Calculated properties

According to HSE, tetragonal Ba5Sb2OSe (space group P4/mmm) has a bulk modulus of 36 GPa.

At the SevenNet-0+D3(BJ) (machine-learned potential) level, rhombohedral C6H18B3Cl6N3Pb3 (space group R3c) shows a lowest optical phonon at the zone centre (negative if imaginary) of 29.33 cm⁻¹.

At the r²SCAN level, wurtzite gallium monophosphide (space group P6_3mc) (shear strain of +4.5% between the [1-100] and [0001] directions) shows a mean electron effective mass of 0.30 electron masses. As measured, GaP (F-43m) has an electron mass of 0.25 m_e (n-type, cyclotron mass, B along [100], pulsed-field cyclotron resonance).

According to RPA@r2SCAN, cubic W3Ni (space group Pm-3n) (remark: doubtful: it includes the strain energy of another functional's geometry) has a formation energy of 0.19 eV per atom.

At the rVV10 level, monoclinic C2H9N11O8 (space group C2/c) (at 1.5 gigapascals) (remark: doubtful: two programs disagree under rVV10) shows a mean electron effective mass of 5.30 electron masses.

According to GGA-PBEsol, Sr10N4SeS3 (space group P1) has a volume of 24.7 Å³ per atom.

At the SevenNet-l3i5 (machine-learned potential) level, Co4Ni3Cu (space group P2/m) (+1% uniaxial strain along [010]) shows an energy relative to the unstrained cell of 0.881 meV/atom and a uniaxial stress, positive in tension of 2.536 GPa.

According to RPA@r2SCAN, Mg2YPO6 (space group R3) has a formation energy of -2.86 eV per atom.

At the r2SCAN+D3(BJ) level, monoclinic C13H10N4O5 (space group C2) (remark: doubtful) shows a mean electron effective mass of 3.89 electron masses.

At the r²SCAN level, ThRhAs (space group F-43m) shows a volume of 22.8 Å³ per atom.

At the r²SCAN level, rhombohedral SnBi2ZrO6 (space group R3) shows a volume of 15.2 Å³ per atom.

According to rVV10, orthorhombic PbH3F (space group Pnma) (remark: without LO-TO splitting) has a highest zone-center phonon frequency of 1835 cm⁻¹.

At the LAK level, trigonal CaMnWO6 (space group P312) shows a largest spin moment on one atom of 2.885 μB.

At the rev-vdW-DF2 level, monoclinic ZrSn2S4Se2 (space group C2/m) (+1.5% (001) biaxial strain) shows an energy relative to the unstrained cell of 4.016 meV/atom and a mean in-plane stress, positive in tension of 1.804 GPa.

According to M11, triclinic C8H10N2O6 (space group P1) (uniaxial strain ∥ [100]: +2.4%) has a calculated smallest direct gap of 9.928 eV.

At the AM05 level, MoTi5ZrN7 (space group R3m) shows a calculated band gap of 0.00 eV.

According to GGA-PBEsol, hexagonal molybdenum monophosphide (+1% (11-20) biaxial strain) has a volume of 14.3 Å³ per atom. Experimentally, unstrained MoP (P-6m2) has a volume of 14.35 Å³/atom (diffraction).

At the PET-OMat-S (machine-learned potential) level, orthorhombic Cr3Fe5 (space group Cmmm) shows a lowest optical phonon at the zone centre (negative if imaginary) of 129.7 cm⁻¹.

At the MS-PBEl level, monoclinic Ag3MnF7 (space group Cm) shows a net magnetic moment of 0.27 μB per atom.

According to AM05, rhombohedral VGaS2 (space group R-3m) (remark: doubtful: it includes the strain energy of another functional's geometry) has a formation energy of -0.68 eV per atom.

At the MEAM (force field) level, monoclinic Mn6Fe3Co2Ni (space group Cm) (+1% (001) biaxial strain) shows a volume of 11.9 Å³ per atom.

According to GGA-PBEsol, rhombohedral Mg3Sc2O6 (space group R3m) has a formation energy of -3.08 eV per atom.

According to r²SCAN, tetragonal CoRu8 (space group I4/mmm) (lattice fixed to that of CoNi8) has a density of states within about 0.2 eV of the Fermi level of 0.764 states/eV per atom.

According to MACE-MPA-0 (machine-learned potential), V3Hf4Ga (space group Pmmm) (remark: without LO-TO splitting) has a highest zone-center phonon frequency of 157 cm⁻¹.